We ran r2SCAN on φ-AgIn2 [I4/mcm] (remark: doubtful: the k-mesh, or the interpolation on it, may be too coarse) and found that its lattice parameter a is 6.853 Å, its lattice parameter c is 5.736 Å and its smallest first-neighbour distance of silver is 2.868 Å. In the lab, it shows a = 6.869, c = 5.604 Å (tetragonal).
When AgRaSCl [P4/nmm, #129] is calculated with PET-MAD-S 1.6 (machine-learned potential), the V/N is 27.3 A^3/atom.
We ran HSE06 on AsSb2Se4 [R-3m, #166] and found that its mean density of states in a window of roughly ±0.2 eV centred on EF is 0.335 states/eV per atom.
When Al2SiSe [I-42d, #122] (at 4 GPa) is calculated with HSE06, the V/N is 22.1 A^3/atom.
When SnAg2SbBi2 [Cm, #8] is calculated with HSE06, the B0 is 60 GPa.
We ran rSCAN on AgRbCsP [P21/m, #11] and found that its harmonic mean of the directional hole effective masses is 1.544 m0.
When hexagonal tantalum diboride is calculated with HSE12s, the mean density of states in a window of roughly ±0.2 eV centred on EF is 0.286 states/eV per atom and the average electron speed at the Fermi level is 10.13 10⁵ m/s.
We ran r2SCAN on CuCo7 [Fm-3m, #225] and found that its net spin moment is 1.60 μ_B/atom.
We ran r2SCAN on CoU2C2 [I4/mmm, #139] and found that its formation enthalpy is -0.23 eV per atom.
When KBrF6 (potassium hexafluorobromate(V)) [R-3m, #166] is calculated with AM05, the G_Hill is 5.86 GPa, the aggregate Young's modulus Y (VRH) is 15.80 GPa, the c11 is 26.85 GPa, the c12 is 16.82 GPa and the c13 is 8.73 GPa.
We ran HSE12 on C6H8I4Hg2N2 [P-1, #2] (at 8 GPa) and found that its computed minimum direct energy gap is 2.606 eV.
When AuCl3 (auric chloride) [P21/c, #14] (at 4 GPa) is calculated with PET-OMAD-S+D3(BJ) (machine-learned potential), the V/N is 20.3 A^3/atom. Measurements on AuCl3 (P21/c) at ambient pressure find a volume of 26.81 Å³/atom (diffraction).
When ScCsS2 [P63/mmc, #194] is calculated with r2SCAN+SOC, the computed minimum direct energy gap is 2.883 eV.
We ran r2SCAN on Ga3Rh4Zr [R-3m, #166] (+2% biaxial strain in the (0001) plane, other dimensions held) and found that its mean NN distance is 2.594 Å, its smallest first-neighbour distance of zirconium is 2.729 Å and its distance from Zr to its farthest first-shell neighbor is 3.098 Å.
When SiSn [Pnnm, #58] is calculated with HSE06, the computed minimum direct energy gap is 1.216 eV.
We ran vdW-DF on AlZnLiBa [R3m, #160] (on the lattice of BaCuZnAl) and found that its mean density of states in a window of roughly ±0.2 eV centred on EF is 0.540 states/eV per atom and its average electron speed at the Fermi level is 4.276 10⁵ m/s.
When AlAg6Co [P4/mmm, #123] is calculated with EAM (force field), the V/N is 16.2 A^3/atom.
When Zr3Se [Cmcm, #63] (on the lattice of Ti3Se) is calculated with r2SCAN, the Debye temperature from elastic wave velocities is 421.1 K.
When W2Ta3Si3 [Imm2, #44] is calculated with PET-OMat-S (machine-learned potential), the V/N is 16.1 A^3/atom.
When AgCu4Ir [P3m1, #156] (+1% uniaxial strain along [11-20]) is calculated with SevenNet-l3i5 (machine-learned potential), the strain energy per atom is 0.573 meV/atom and the uniaxial stress σ (positive in tension) is 1.329 GPa.
We ran HSE06 on AgLa4Se7 [C2/m, #12] and found that its computed Eg is 0.00 eV.
We ran MACE-MPA-0 (machine-learned potential) on ZnSe [P42/mnm] (+1.5% biaxial strain in the (100) plane) and found that its strain energy per atom is 2.141 meV/atom and its average in-plane stress (tensile positive) is 1.042 GPa.
When TiIrCu4 [F-43m] is calculated with HISS, the V/N is 12.5 A^3/atom.
When InWO4 [Cmmm, #65] (-1% uniaxial strain along [010]) is calculated with r2SCAN, the lattice parameter a is 6.775 Å, the unit-cell parameter b is 6.937 Å, the lattice parameter c is 3.078 Å, the crystallographic density Dx is 8.326 g/cm3, the mean NN distance is 1.983 Å and the smallest first-neighbour distance of tungsten is 1.897 Å.